DFT results

* CdZr(PO4)2 (C2/m): HSE06 volume per atom 13.4 Å3/atom
* niobium aluminum carbide Nb4AlC3 (P63/mmc): r2SCAN volume per atom 13.0 Å3/atom
* Sr3GaN3 (P63/m): r2SCAN volume per atom 19.2 Å3/atom; vs measured: volume 19.25 Å³/atom (235 K, diffraction)
* silver mercury gallium telluride AgHg2GaTe4 (I-42m): r²SCAN+rVV10 volume per atom 32.4 Å3/atom
* Cs3Ca2I2Br5 (I4/mmm): r2SCAN volume per atom 41.6 Å3/atom
* As (I213): r²SCAN+rVV10 volume per atom 23.5 Å3/atom; vs measured: As (R-3m): volume 21.33 Å³/atom (78 K, diffraction)
* RbAlSiO4 (Pna21): PBE0 volume per atom 15.6 Å3/atom
* Na6PbO5 (I4mm): r2SCAN volume per atom 13.7 Å3/atom; vs measured: volume 13.72 Å³/atom (diffraction)
* NaCo(SO4)2 (C2/m), no spin: r²SCAN+rVV10 volume per atom 11.1 Å3/atom
* CrB-type VB: r2SCAN volume per atom 9.0 Å3/atom; vs measured: volume 9.43 Å³/atom (diffraction)
* intermetallic Sc5MgCo4 (R-3m): r2SCAN volume per atom 17.0 Å3/atom
* calcium lead titanium oxide CaPbTi2O6 (R3): r2SCAN volume per atom 11.9 Å3/atom
* platinum chromium oxide PtCrO4 (I41md): r2SCAN volume per atom 10.2 Å3/atom
* (SeOF3)(AsF6) (Pnma): r²SCAN+rVV10 volume per atom 13.3 Å3/atom
* calcium sulfide CaS (F-43m): HSE06 volume per atom 31.1 Å3/atom; vs measured: CaS (Fm-3m): volume 23.03 Å³/atom (diffraction)
* Ca2Hf3O8 (C2/m): r2SCAN volume per atom 14.1 Å3/atom